Calculated properties

Sc3CoPt2 (P4/mmm) by HSE => calculated bandgap 0.00 eV
K2TlInI4 (P2/m) by r²SCAN (remark: doubtful) => harmonic average of the effective mass of holes over crystal directions 1.335 m0
Ti2NiH2 (I4/mmm) by GGA-PBEsol => average DOS within approximately ±0.2 eV of the Fermi level 0.896 states/eV per atom
defect chalcopyrite zinc indium selenide by PET-OMAD-S (machine-learned potential) => volume 26.5 Å3/atom; vs observed: volume = 26.60 Å³/atom (diffraction)
B20 nickel monosilicide, +1.2% uniaxial strain along [111] by DFT-LDA => volume 10.9 Å3/atom; vs observed: unstrained NiSi (Pnma): volume = 12.15 Å³/atom (diffraction)
HfW2N2 (Immm) by GGA-PBEsol => min. optical phonon freq. at Γ (imag. as negative) 78.73 cm⁻¹, total EPC strength λ 0.666, mean free path of electrons at room temperature 4.671 nm
Nb2MoO8 (P1) by HSE => calculated bandgap 3.27 eV
scandium(III) sulfide (Sc2S3) (R-3), at 1.5 GPa by r2SCAN+D3(BJ) => volume 20.9 Å3/atom